Compound; Symmetry; System; Functional; Remark; Result; experiment
hexagonal Sc3Ti3FeBiSb; P-62m; -; r²SCAN; -; energy of formation -0.49 eV/atom; -
hexagonal Hf2InP; P63/mmc; under biaxial strain of +1.5% in the (0001) plane; HSE; -; density of states within about 0.2 eV of the Fermi level 0.234 states/eV per atom; -
cubic TaPt2; Fd-3m; -; MACE-MPA-0 (machine-learned potential); -; volume 16.4 Å³/atom; TaPt2 (Cmcm): volume 15.90 Å³/atom (diffraction)
monoclinic CaTiF5; C2/c; -; N12; -; volume 14.6 Å³/atom; volume 14.94 Å³/atom (293 K, diffraction)
Heusler MnCo2Si; -; +2% (111) biaxial strain, out-of-plane dimension fixed; LDA; doubtful: the average over energy may be far from the value at the Fermi level itself, and can even change the other way; "density of states within about 0.2 eV of the Fermi level 0.341 states/eV per atom; mean Fermi velocity 4.685 10⁵ m/s; spin polarisation near the Fermi level 77.29 %"; -
FeS2I; C2/m; +3% biaxial strain in the (001) plane; GGA-PBEsol; -; "lattice constant a 6.194 Å; lattice constant b 3.581 Å; lattice constant c 7.584 Å; density 5.067 g/cm³; mean distance to the nearest neighbour 2.383 Å; shortest distance from Fe to its first shell of neighbours 2.294 Å"; -
tetragonal BaMg2Ag4; I4/mmm; -; TM; -; density of states within about 0.2 eV of the Fermi level 0.330 states/eV per atom; -
rhombohedral ordered Hf0.4Zr0.4Ti0.2S2; R3m; -; r²SCAN; -; energy of formation -1.40 eV/atom; -
triclinic LaPtO4; P-1; keeping the LaNiO4 lattice; GGA-PBEsol; -; "mean distance to the nearest neighbour 1.838 Å; mean distance from the Pt site to its 4 nearest neighbours 1.917 Å"; -
cubic HgGeH6; Fm-3m; -; GGA-PBEsol; -; density of states within about 0.2 eV of the Fermi level 0.125 states/eV per atom; -
orthorhombic RuIrO4; Pmn21; under biaxial strain of -1.2% in the (001) plane; LDA; -; volume 10.1 Å³/atom; -
HfMo2N2; Immm; -; GGA-PBEsol; -; energy of formation -0.78 eV/atom; -
cubic Ba2SrFeO6; Fm-3m; -; optB88-vdW; -; "density of states within about 0.2 eV of the Fermi level 0.461 states/eV per atom; spin polarisation near the Fermi level -97.16 %; largest spin moment on one atom 2.342 μB"; -
cubic Pt7Ag; Fm-3m; -; EAM (force field); -; lowest optical phonon at the zone centre (negative if imaginary) 68.96 cm⁻¹; -
rhombohedral Cd2Zn5Te7; R3m; under biaxial strain of +1% in the (0001) plane; r²SCAN; -; calculated band gap 1.36 eV; -
trigonal tin monocarbide; P3m1; -; r²SCAN+D3(BJ); -; mean electron mass 0.09 m_e; -